At the r²SCAN level, B1 SY shows a shear modulus of 49 GPa and a Young's modulus of 126 GPa. In experiments on it, the shear modulus is 48.88 GPa (NaCl type, polycrystal) and the Young's modulus is 125.5 GPa (single crystal, isotropic average of ultrasonic single-crystal elastic constants).
At the r²SCAN level, CaGa6Rh (P4/mmm) shows a shear modulus of 31 GPa and a Young's modulus of 82 GPa.
At the r2SCAN+rVV10 level, AgHg2InTe4 (I-42m) shows a shear modulus of 13 GPa and a Young's modulus of 36 GPa.
According to DFT-LDA, Cu6Sn5 (C2/c) has a shear modulus of 47 GPa and a Young's modulus of 123 GPa. Experiment gives it a shear modulus of 32.68 GPa (293 K, from Young's modulus and Poisson's ratio measured in compression) and a Young's modulus of 112.3 GPa (η, monoclinic).
According to r²SCAN, Au4Pd4Sc (I4/mmm) has a shear modulus of 47 GPa and a Young's modulus of 129 GPa.
At the r²SCAN level, CaGeMg (Pnma) shows a shear modulus of 43 GPa and a Young's modulus of 101 GPa.
According to r²SCAN, B2LiRu2 (Cmmm) has a shear modulus of 111 GPa and a Young's modulus of 274 GPa.
According to r²SCAN, F6GeTl2 (P-3m1) has a shear modulus of 10 GPa and a Young's modulus of 28 GPa.
According to r2SCAN+U+rVV10, BiNiO3 (P-1) has a shear modulus of 67 GPa and a Young's modulus of 173 GPa.
At the r²SCAN level, O7Ru2Sr2 (Fd-3m) shows a shear modulus of 87 GPa and a Young's modulus of 222 GPa.
At the r²SCAN level, IrTi5 (C2/m) shows a shear modulus of 71 GPa and a Young's modulus of 184 GPa.
At the r2SCAN+U level, terbium iron garnet (Fe5O12Tb3) shows a shear modulus of 77 GPa and a Young's modulus of 201 GPa.